Calculated properties

DFT-LDA run on RbBi2Br7 (rubidium bismuth bromide) in P-1, #2, (110) face, 12.7 Å film finished: electron affinity = 3.42 eV
HSE run on Zr2PdGa in P4/mmm, (110) surface, 10.7 Å film (remark: doubtful: it includes the strain energy of another functional's geometry) finished: surface energy σ = 1.55 J/m^2
MACE-MPA-0 (machine-learned potential) run on Au2GeO3 in Cc (remark: doubtful: it relaxed to a cell whose proportions differ from the given one's by over 8%) finished: mean atomic volume = 16.4 Å3/atom
HSE run on Mg3PdAl3SnGe in P-6, #174 finished: mean atomic volume = 18.8 Å3/atom
r²SCAN run on Sc-Pd-Sn compound ScPd6Sn2 in P-62m, #189, (10-10) face, 12.9 Å film finished: work function = 4.67 eV
PET-OMAD-S (machine-learned potential) run on W3Mo3Al2 in Pmm2, Si substituting for Al (site 1 of 2), 1 in 8 finished: substitution energy E_sub = -0.43 eV
r²SCAN run on Pb5SnS6 (lead tin sulfide) in C2/m, #12, (010) face, 18.7 Å film finished: mean NN distance = 2.822 angstrom, vertical distance between the film's topmost and bottommost nuclei = 16.78 angstrom, minimum distance between any two atoms = 2.641 angstrom
GGA-PBEsol run on Mo3MnGa2C2 (molybdenum manganese gallium carbide) in P3m1, #156 finished: bulk elastic modulus = 204 GPa
r2SCAN+D3(BJ) run on V6SnGe (vanadium tin germanide) in Pm-3, #200 finished: electronic density of states near the Fermi level (within about 0.4 eV) = 1.233 states/eV per atom
r²SCAN run on (11-20) Cd4ZnS4Te surface in R3m, #160, 4.1 Å film finished: E_vac − E_VBM = 6.11 eV
GGA-PBEsol run on SrIrCoB2 (strontium iridium cobalt boride) in I-4m2, #119, (100) face, 5.6 Å film finished: surface energy σ = 2.16 J/m^2
r²SCAN run on Ru-Ir-Ag-Cu compound Ru5Ir3AgCu in P3m1, #156, Pd at the Ir position (Pd_Ir) (site 1 of 3), 11.1% Pd finished: electronic density of states near the Fermi level (within about 0.4 eV) = 0.941 states/eV per atom, degree of spin polarisation around E_F = -0.88 %, maximum atom-resolved spin moment = 1.166 μB
GGA-PBEsol run on Cd4S2SeTe in Amm2, #38 (remark: doubtful: the gap is so narrow that the bands may be inverted) finished: CBM effective mass = 0.06 m_0
r²SCAN run on Ti-Pt-Al compound Ti6Pt7Al16 in Fm-3m, #225, Ni at the Pt position (Ni_Pt) (site 1 of 2), 1 in 7 finished: substitution energy E_sub = 1.24 eV
HSE run on Sr-Ir-Zn compound SrIrZn2 in P63/mmc, #194, (10-10) face, 3.7 Å film (remark: doubtful: it includes the strain energy of another functional's geometry) finished: surface energy σ = 1.00 J/m^2
r2SCAN+rVV10 run on Ra2MgSb2 (radium magnesium antimonide) in Ibam, #72, Ge at the Sb position (Ge_Sb), 1 in 12 finished: calculated ε(lowest unoccupied) − ε(highest occupied) = 0.308 eV
GGA-PBEsol run on V2AgO6 (vanadium silver oxide) in P-1, #2, (100) face, 6.9 Å film (remark: doubtful) finished: total magnetic moment per atom = 0.06 μ_B/atom
HSE run on Ni-Cu-In compound NiCuIn4, (101) surface slab, about 7 Å thick ({111} on the underlying cubic axes), with Sn for the outermost In finished: calculated band gap = 0.00 eV
HSE run on (100) Rb2HgGeSe4 surface in I-4, #82, 3.9 Å film finished: calculated minimum vertical band gap = 2.326 eV
MACE-MPA-0 (machine-learned potential) run on Ni-Cu-Al compound NiCu4Al2 in R3m, #160, (11-20) face, 5.3 Å film finished: surface energy σ = 1.33 J/m^2
OFR2 run on Ca2Pd9Sb4 (calcium palladium antimonide) in P-3m1, #164, Y at the Ca position (Y_Ca), 25% Y finished: electronic density of states near the Fermi level (within about 0.4 eV) = 0.500 states/eV per atom
AM05 run on InAl3B2As6 in P1, #1, Ge at the B position (Ge_B) (site 1 of 2), 1 in 4 (remark: doubtful: it includes the strain energy of another functional's geometry) finished: substitution energy E_sub = -1.28 eV
HSE run on Ba2LaTaO6 (barium lanthanum tantalum oxide) in R-3, #148, Bi at the Ba position (Bi_Ba), 1 in 6 finished: lattice constant a = 6.107 angstrom, cell length c = 14.86 angstrom, average distance from the impurity site to the 3 nearest atoms = 2.379 angstrom, relative change in volume per atom = -0.649 %
HSE run on Fe2Zr3Si4, (010) film, about 8 Å thick (on the ordered crystal's own axes), with Co for the outermost Fe (remark: doubtful) finished: work function = 4.30 eV
MACE-MPA-0 (machine-learned potential) run on W4MoSi10 (tungsten molybdenum silicide) in Immm, #71, neutral W vacancy (V_W) (site 1 of 2), 30-atom cell, from the pure elements finished: defect formation energy = 3.06 eV
SG4 run on PbCu2O2 (lead copper oxide) in I41/amd, #141 finished: mean atomic volume = 14.7 Å3/atom; vs experiment: PbCu2O2 (C2/c): volume = 15.08 Å³/atom (diffraction)
r2SCAN+D3(BJ) run on Bi2In3SbTe9 in Cm, #8, 2D form, 2 layers finished: energy of cleavage = 0.31 J/m^2
AM05 run on PbSn4S5 in I4, (100) surface, 13.7 Å film (remark: doubtful: it includes the strain energy of another functional's geometry) finished: surface energy σ = 0.31 J/m^2
HSE12s run on HfZr4Se7Te3 in P3m1, #156, Cl at the Se position (Cl_Se) (site 7 of 7), 1 in 21 finished: electronic density of states near the Fermi level (within about 0.4 eV) = 0.220 states/eV per atom
r²SCAN run on Hf3VAl2C2 (hafnium vanadium aluminum carbide) in P3m1, #156, (11-20) face, 7.9 Å film (remark: doubtful) finished: work function = 3.37 eV
r²SCAN run on MnFeAs (manganese iron arsenide) in F-43m, #216, (110) face, 7.7 Å film (remark: doubtful) finished: work function = 4.00 eV
HSE12s run on Mg-Zr compound MgZr3 in Pmmn, #59, (100) face, 10.3 Å film finished: work function = 4.09 eV